Computed values

At the GGA-PBE level, MgCu2GeTe4 (I-4, #82) (on the lattice of MgCu2SnTe4) shows an average distance from each atom to its closest neighbor of 2.673 Å and a mean distance between the germanium site and the 4 closest atoms of 2.730 Å. At the rev-vdW-DF2 level, ZrCl3 (P63/mcm) (remark: doubtful: the average over energy may be far from the value at the Fermi level itself, and can even change the other way) shows a density of electronic states g(E) within roughly 0.2 eV on either side of the Fermi level of 0.388 states/eV per atom. According to PET-MAD-S 1.6 (machine-learned potential), Cs6ZnSnS6 (Cm, #8) (+2.4% biaxial strain in the (100) plane) has a volume per atom of 37.7 A^3/atom. According to MACE-MPA-0 (machine-learned potential), La2GaInO6 (R-3, #148) has an elastic modulus C11 of 230.2 GPa, an elastic modulus C12 of 141.3 GPa, an elastic modulus C13 of 85.74 GPa, an elastic modulus C33 of 234.8 GPa and an elastic modulus C44 of 21.68 GPa. According to PBEsol+SOC, Nb2SeS (P-6m2, #187) (remark: doubtful: it includes the strain energy of another functional's geometry) has a ΔHf of -0.90 eV/atom. At the GGA-PBE level, Cs2PtBr6 (cesium hexabromoplatinate) (Fm-3m, #225) shows a min. optical phonon freq. at Γ (imag. as negative) of 31.28 cm-1, a mean electronic dielectric constant ε∞ of 3.497, a direction-averaged n(0) of 1.870 and a double refraction (ne − no) of 0.000. Experiment gives it a refractive index of 1.972 (powder, at 589 nm, grain immersion in white light). At the PET-OMat-S (machine-learned potential) level, Hf4Co7Ge6 (Im-3m, #229) (-1.2% biaxial strain in the (110) plane) shows an energy relative to the unstrained structure of 4.589 meV per atom and an average in-plane stress (tensile positive) of -4.388 GPa. According to LDA, Mg2GePBr3 (P4/mmm, #123) has a calculated bandgap energy of 0.00 eV. At the r²SCAN level, Ag2CuAl (Cm, #8) (Cm order with 50% unlike pairs) (remark: doubtful) shows an E_rel (reference: Cm ordering, 100% unlike pairs) of 16.66 meV per atom. According to GGA-PBE, Ba3SrTaNbS9 (P3m1, #156) (remark: doubtful: it includes the strain energy of another functional's geometry) has a ΔHf of -1.53 eV/atom. At the GGA-PBE level, CsSn2Cl5 (I4/mcm, #140) shows a volume per atom of 32.9 A^3/atom. In the lab, CsSn2Cl5 (I4/mcm) shows a volume of 30.91 Å³/atom (diffraction). According to GGA-PBEsol, Ge3N4 (germanium nitride) (P31c, #159) (+3.6% uniaxial strain along [0001]) has an electron effective mass m* of 0.24 m_0.